DFT results

| crystal | space group | case | method | remark | result | expt. |
|---|---|---|---|---|---|---|
| ordered Zr₅Mo₀.₅W₀.₅ | P1̄ | - | PET-OMat-S (machine-learned potential) | - | volume 21.9 Å³ per atom | - |
| HgSe | R3m | - | Stillinger-Weber (force field) | - | incompressibility 52 GPa | HgSe (F-43m): bulk modulus = 51.66 GPa (ultrasonic elastic constants) |
| BaFeRhO₆ | P312 | - | BLYP | doubtful | total magnetic moment per atom 0.11 μB/atom | - |
| ZnSiO₃ | Ibam | +1% axial strain in the [001] direction | MS1 | - | calculated Eg^dir 4.041 eV | - |
| RaCr2Bi2 | I4/mmm | +2% biaxial strain in the (110) plane, other dimensions held | r2SCAN meta-GGA | - | total magnetic moment per atom 0.00 μB/atom | - |
| Hf3Ru4Zn | R-3m | +3% biaxial strain in the (0001) plane, other dimensions held | r2SCAN meta-GGA | doubtful | strain energy per atom 38.93 meV per atom | - |
| WInO₄ | Cmmm | - | MACE-MPA-0 (machine-learned potential) | doubtful: it relaxed to a cell whose proportions differ from the given one's by over 8%; without LO-TO splitting | highest-frequency Γ mode without LO–TO splitting 753 cm^-1 | - |
| InPbIO6 | P312 | - | G0W0+BSE | - | binding energy of the first direct exciton 0.566 eV; lowest bright exciton energy 3.988 eV; refractive index n at 589 nm with electron-hole interaction 2.048 | - |
| Mg2AlSi2 | Immm | +0.8% uniaxial strain along [010] | v2-sregTM | - | mean density of states in a window of roughly ±0.2 eV centred on EF 0.342 states/eV per atom | - |
| chalcopyrite AgGaTe₂ | - | +1% axial strain in the [110] direction | CHGNet 0.3.0 (machine-learned potential) | doubtful: it relaxed to a cell whose proportions differ from the given one's by over 8% | volume 31.0 Å³ per atom | unstrained AgGaTe2 (I-42d): volume = 29.51 Å³/atom (diffraction) |
| ScGaAl₂N₄ | Pm | Pm site ordering, fraction of unlike pairs = 62% | HSE06 hybrid DFT | - | calculated energy band gap 4.42 eV | - |
| CsCl-type PdAl | - | +0.5% axial strain in the [111] direction | HSE06 hybrid DFT | - | volume 14.2 Å³ per atom | - |
| Cd₂AlIn₃Se₈ | R3̄m | - | BEEF-vdW | - | electron band mass 0.06 m0 | - |
| α-TeO₂ | - | - | GGA-PBEsol | - | E_onset (α = 10 μm⁻¹) 3.050 eV; optical reflectance for 589 nm light 22.34 %; refractive index at 589 nm 2.793; imaginary refractive index (589 nm) 0.000; refractive index at 193 nm 2.055; imaginary refractive index (193 nm) 1.546 | refractive index = 2.35 |
| WNb₃Se₈ | P6̄m2 | - | HSE06+D3(BJ) | doubtful: it includes the strain energy of another functional's geometry | formation energy per atom -0.85 eV/atom | - |
| Y3PtLi2 | P-3m1 | - | vdW-DF | - | formation energy per atom -0.44 eV/atom | - |